Computed values

Q: What does DFT (r2SCAN) give for W2Mo2NbCrC6 (space group No. 8)?
A: The bulk modulus B0 is 352 GPa.

Q: What does DFT (r2SCAN) give for HfNbZn2 (space group No. 123)?
A: The density of electronic states g(E) within roughly 0.4 eV on either side of the Fermi level is 0.566 states/eV per atom.

Task: estimate the HISS+SOC result for the (100) surface of BaIrGe (space group No. 129) (4.2 Å film).
Answer: computed band gap 0.00 eV

Task: estimate the DFT (r2SCAN) result for KAu3Sn3 (space group No. 59).
Answer: average volume per atom 24.3 A^3/atom
In the lab, KAu3Sn3 (Pmmn) shows a volume of 23.64 Å³/atom (293 K, diffraction).

Q: What does N12 give for the (100) surface of La2Zn2In (space group P4/mbm) (14.4 Å film)?
A: The density of electronic states g(E) within roughly 0.2 eV on either side of the Fermi level is 0.996 states/eV per atom.

Task: estimate the TM result for the (001) surface of YPo (space group No. 225) (12.5 Å film).
Answer: work function 3.31 eV

Q: What does DFT (r2SCAN) give for the (110) surface of rock-salt gadolinium phosphide (10.0 Å film)?
A: The magnetization M is 3.51 μB/atom.

Task: estimate the hybrid DFT (HSE06) result for In2GaAl2As5 (space group No. 44).
Answer: computed band gap 1.33 eV

Q: What does mBEEF give for the (10-11) surface of SrRu2O6 (space group No. 193) (4.1 Å film)?
A: The electron affinity (EA) is 5.85 eV.

Q: What does r2SCAN+D3(BJ)+SOC give for the (110) surface of MoRh2Al (space group P4/mmm) (4.0 Å film)?
A: The work function is 4.71 eV.

Q: What does DFT (r2SCAN) give for the (10-11) surface of D019 Fe3Ge (space group No. 194) (12.0 Å film) (remark: doubtful)?
A: The surface energy γ is 1.91 J/m2.

Q: What does DFT (r2SCAN) give for neutral antisite Se on the S sublattice in Y2SSe2 (space group No. 71) (35-atom cell, from the pure elements)?
A: The formation enthalpy is 0.33 eV.

Q: What does vdW-DF2 give for Cr4Al5 (space group No. 139)?
A: The magnetization M is 0.31 μB/atom.

Task: estimate the PET-OMat-S (machine-learned potential) result for CsRbH2Br2Cl2 (space group No. 5).
Answer: bulk modulus B0 9 GPa

Task: estimate the hybrid DFT (HSE06) result for the (10-10) surface of Ti6BP2 (space group No. 189) (11.3 Å film).
Answer: density of electronic states g(E) within roughly 0.2 eV on either side of the Fermi level 0.541 states/eV per atom

Task: estimate the DFT (r2SCAN) result for a neutral Cd-on-Zn antisite (site 3 of 5) in MgCdZn5O7 (space group R3m) (42-atom cell, from the pure elements).
Answer: formation enthalpy 1.08 eV

Task: estimate the DFT (r2SCAN) result for the (110) surface of In2GeSTe2 (space group No. 107) (11.8 Å film).
Answer: mean nearest-neighbour distance 2.692 Å, film thickness (nucleus to nucleus) 10.11 Å and minimum atomic pair distance r_min 2.363 Å

Task: estimate the DFT (r2SCAN) result for Ti2Mo3 (space group No. 166).
Answer: density of electronic states g(E) within roughly 0.4 eV on either side of the Fermi level 0.977 states/eV per atom

Q: What does DFT (r2SCAN) give for a freestanding sheet of PbGeI4 (space group No. 12) (3 layers)?
A: The electron affinity (EA) is 3.78 eV.

Q: What does hybrid DFT (HSE06) give for a neutral Ga vacancy in In3GaAs3Sb (space group No. 160) (32-atom cell)?
A: The computed highest occupied to lowest unoccupied eigenvalue gap is 0.000 eV.

Q: What does hybrid DFT (HSE06) give for Hf incorporated on the Ti sublattice in titanium orthosilicate (space group No. 216) (25% Hf)?
A: The length of lattice vector a is 7.950 Å, the ⟨dNN⟩ (dopant site, 4-fold coordination) is 1.920 Å and the ΔV/V (per-atom volumes) is 3.126 %.

Q: What does hybrid DFT (HSE06) give for a neutral O vacancy in SrLa2AlO (space group No. 123) (30-atom cell, from the pure elements) (remark: doubtful: it includes the strain energy of another functional's geometry)?
A: The formation enthalpy is 6.97 eV.

Q: What does TASK give for P incorporated on the O sublattice (site 5 of 5) in lutetium pyrosilicate (space group No. 11) (1 in 28)?
A: The net spin magnetisation per cell is 1 Bohr magnetons and the maximum site-projected spin moment is 0.368 Bohr magnetons.

Task: estimate the PBEsol+SOC result for Na3CrH6 (space group No. 148).
Answer: maximum site-projected spin moment 2.835 Bohr magnetons and maximum absolute site-resolved orbital moment m_orb 0.015 Bohr magnetons

Q: What does DFT (PBEsol) give for Al2S2Te (space group No. 109)?
A: The formation enthalpy is -0.86 eV/atom.

Task: estimate the DFT (r2SCAN) result for neutral antisite Te on the S sublattice (site 2 of 3) in Cd2Hg2S3Te (space group No. 6) (32-atom cell, from the pure elements).
Answer: formation enthalpy 0.35 eV

Q: What does RPA@r2SCAN give for Li3Al2GaS6 (space group No. 8) (remark: doubtful: it includes the strain energy of another functional's geometry)?
A: The formation enthalpy is -1.38 eV/atom.

Q: What does WC give for VFe4Al3 (space group No. 123)?
A: The density of electronic states g(E) within roughly 0.4 eV on either side of the Fermi level is 0.821 states/eV per atom, the spin polarisation of the electronic states near the Fermi level is -41.68 % and the maximum site-projected spin moment is 0.685 Bohr magnetons.

Task: estimate the HISS result for Si substituting for C in MgLa2CoC (space group P4/mmm) (1 in 6).
Answer: density of electronic states g(E) within roughly 0.4 eV on either side of the Fermi level 0.512 states/eV per atom

Q: What does MS0 give for the (010) surface of strontium metavanadate (space group No. 12) (3.6 Å film) (remark: doubtful: it includes the strain energy of another functional's geometry)?
A: The surface energy γ is 0.50 J/m2.

Q: What does DFT-LDA give for Nb incorporated on the Ta sublattice (site 2 of 2) in 6R-tantalum disulfide (space group No. 160) (12.5% Nb) (remark: doubtful: the cells may differ in a second way, such as a distortion that only some of them made, so their differences needn't come from the stated change)?
A: The density of electronic states g(E) within roughly 0.4 eV on either side of the Fermi level is 0.500 states/eV per atom.

Q: What does r2SCAN+SOC give for Ge incorporated on the Ga sublattice in NbPt9Ga2 (space group No. 123) (1 in 4)?
A: The density of electronic states g(E) within roughly 0.4 eV on either side of the Fermi level is 0.382 states/eV per atom.